[r²SCAN] fcc Ca (Fm-3m), at 2 GPa: calculated energy gap = 0.0 eV [expt.: Ca (fcc, Fm-3m) at ambient pressure: band gap 0 eV (a metal, no gap)]
[GGA-PBE] Cu2NF (P-4m2) (remark: without LO-TO splitting): highest Γ-point phonon frequency = 642 cm-1
[HSE] GeSi4 (R-3m), biaxial ε_∥ = -1.5%, (0001) plane: calculated energy gap = 1.0 eV [expt.: Si0.8Ge0.2 (alloy, amorphous): optical gap 1.62 eV (film, hydrogenated (a-Si1-xGex:H), glow discharge)]
[r²SCAN] wurtzite InN, +3% axial strain in the [0001] direction: cell volume per atom = 16 A^3/atom [expt.: unstrained InN (P63mc): volume 15.39 Å³/atom (diffraction)]
[HSE06@PBE] MgSiO3 (R3c), +3% axial strain in the [0001] direction: calculated minimum direct band gap = 6.588 eV [expt.: unstrained MgSiO3 (enstatite, Pbca): band gap 8.8 eV (300 K, normal-incidence specular reflectance)]
[PBE0] SnPtS4 (tin platinum sulfide) (P3m1), ε_biax = +1.6% in the (0001) plane, all other strains zero: calculated energy gap = 2.0 eV
[GGA-PBE] thortveitite-type In2Si2O7, biaxial ε_∥ = +2.25%, (100) plane (remark: doubtful): harmonic average of the effective mass of holes over crystal directions = 2.112 m_e
[GGA-PBEsol] Sr3PCl3 (Pm-3m): conduction-band effective mass = 0.41 m_e